{"formula": "CaMgOS", "sg": "R3m", "case": "at 2.5 GPa", "xc": "DFT (PBEsol)", "calculated bandgap energy [eV]": 2.15}
{"formula": "MgZnSc4N4F4", "sg": "F-43m", "xc": "DFT (PBEsol)", "calculated bandgap energy [eV]": 1.79}
{"formula": "α-quartz silicon(IV) oxide", "sg": "P3121", "xc": "DFT (PBEsol)", "softest optical mode frequency at q = 0 (negative if unstable) [cm^-1]": 121.6, "ε∞ (isotropic average)": 2.481, "polarization-averaged long-wavelength refractive index": 1.575, "double refraction (ne − no)": 0.009, "experiment": "electronic permittivity = 2.4 (α-quartz), refractive index = 1.544 (quartz, optical frequencies), size of the birefringence = 0.009 (quartz, approximate value)"}
{"formula": "HfZrTiSe6", "case": "sheet", "xc": "DFT (PBE)", "ionization energy [eV]": 5.38}
{"formula": "zinc cadmium tantalum oxide (ZnCdTa2O7)", "sg": "Imma", "xc": "MACE-MPA-0 (machine-learned potential)", "mean atomic volume [Å³ per atom]": 12.9}
{"formula": "Ga3Al3As5Sb", "sg": "P3m1", "case": "-3% biaxial strain in the (10-10) plane", "xc": "GFN1-xTB (tight binding)", "mean atomic volume [Å³ per atom]": 22.8}
{"formula": "Zr3CN2", "sg": "C2/m", "case": "C2/m order with 44% unlike pairs", "xc": "r2SCAN meta-GGA", "lattice parameter a [Å]": 17.00, "b-axis length [Å]": 3.275, "c-axis lattice parameter [Å]": 5.678, "ρ_calc [g/cm^3]": 6.991, "mean nearest-neighbor separation [Å]": 2.299, "β (conventional cell) [°]": 109.5}
{"formula": "tantalum vanadium oxide (TaVO5)", "sg": "Pmc21", "case": "on the lattice of TaNbO5", "xc": "DFT (PBEsol)", "calculated bandgap energy [eV]": 1.33}
{"formula": "CuGaW2O8", "sg": "P2", "xc": "CHGNet 0.3.0 (machine-learned potential)", "mean atomic volume [Å³ per atom]": 11.3}
{"formula": "Si2P2O", "sg": "Cmc21", "case": "+1% biaxial strain in the (001) plane", "xc": "PBE+D4", "mean atomic volume [Å³ per atom]": 17.8}
{"formula": "Zn4SiGe3N8", "sg": "P1", "case": "+1.2% uniaxial strain along [010]", "xc": "PET-OMAD-S (machine-learned potential)", "mean atomic volume [Å³ per atom]": 11.7}
{"formula": "HfZr3C2N2", "sg": "Cm", "case": "-0.75% biaxial strain in the (100) plane", "xc": "DFT (PBE)", "mean atomic volume [Å³ per atom]": 12.4}
{"formula": "cobalt platinum nickel silicide (CoPt2NiSi4)", "sg": "Pm", "xc": "SevenNet-l3i5 (machine-learned potential)", "remark": "without LO-TO splitting", "highest-frequency Γ mode without LO–TO splitting [cm^-1]": 361}
{"formula": "cadmium zinc oxide (CdZn3O4)", "sg": "P3m1", "case": "+4.5% uniaxial strain along [0001]", "xc": "DFT (PBEsol)", "lattice parameter a [Å]": 3.238, "c-axis lattice parameter [Å]": 11.36, "ρ_calc [g/cm^3]": 5.998, "mean nearest-neighbor separation [Å]": 1.999, "shortest O–neighbor distance in the first coordination shell [Å]": 1.956, "maximum distance from O to its first-shell neighbors [Å]": 2.219}
{"formula": "Mg6S4TeSe", "sg": "P3", "case": "-3.6% biaxial strain in the (0001) plane, other dimensions held", "xc": "DFT (PBEsol)", "remark": "doubtful", "mh* (harmonic average over directions) [m0]": 0.655}
{"formula": "cristobalite-type boron orthophosphate", "sg": "I-4", "xc": "DFT (PBE)", "softest optical mode frequency at q = 0 (negative if unstable) [cm^-1]": 217.3, "ε∞ (isotropic average)": 2.591, "polarization-averaged long-wavelength refractive index": 1.610, "double refraction (ne − no)": 0.006, "experiment": "electronic permittivity = 2.7 (tetragonal I-4, single crystal, in the basal plane, 300 K, FTIR reflectivity), refractive index = 1.597 (high-cristobalite type, at 589 nm, mean index), size of the birefringence = 0.0052 (at 1014 nm)"}